| compound | system | theory | result | experiment |
|---|---|---|---|---|
| B1 lithium hydride | on the r2SCAN+rVV10 structure | DFT (r2SCAN) | high-frequency dielectric constant 3.90 | electronic permittivity = 3.61 |
| rock-salt europium telluride | - | vdW-DF3-opt2 | mean atomic volume 33 Å^3/atom | volume = 35.68 Å³/atom (diffraction) |